## gallium selenide (GaSe), 2D sheet
DFT-HSE06 results
computed E_gap: 3.1 eV

## NbCl2Br2 (Cm), at 6 GPa
PBE0@PBE results
computed E_gap: 2.2 eV

## O₄SiZr (Pmmn)
DFT-r2SCAN results
computed E_gap: 3.2 eV
measured: O4SiZr (I41/amd): band gap = 7.1 eV (estimate from synchrotron-excited luminescence spectra)

## platinum disulfide (PtS₂) (P3̄m1), -1% biaxial strain in the (0001) plane
r²SCAN+rVV10 results
remark: doubtful: it relaxed to a cell whose proportions differ from the given one's by over 8%
computed E_gap: 1.0 eV
measured: unstrained PtS2 (P-3m1): band gap = 0.95 eV (layer-type structure)

## GaAl2P2As (P3m1)
r²SCANh results
computed E_gap: 2.0 eV

## HfPt2SSe5, sheet
HSE06@PBE results
computed E_gap: 1.4 eV

## Ga₃InSe₃Te (P3m1), -0.75% biaxial strain in the (0001) plane
PBE+D3 results
computed E_gap: 0.5 eV

## Co₃InS₂Sn (R3̄m), +1.5% biaxial strain in the (11-20) plane
DFT-HSE06 results
computed E_gap: 0.9 eV

## aluminum niobate (AlNbO₄) (Cmmm)
HSE06@PBE results
computed E_gap: 3.4 eV

## ILiO₆Pb₂ (Fm3̄m), -1.5% biaxial strain in the (111) plane
HSE06@PBE results
computed E_gap: 4.0 eV

## In4Al3GaO12 (R3)
HSE06@PBE results
computed E_gap: 3.7 eV

## 2H-copper gallium oxide, +1% biaxial strain in the (0001) plane
DFT-PBE results
computed E_gap: 0.7 eV
measured: unstrained CuGaO2 (delafossite): optical gap = 3.6 eV (direct absorption edge)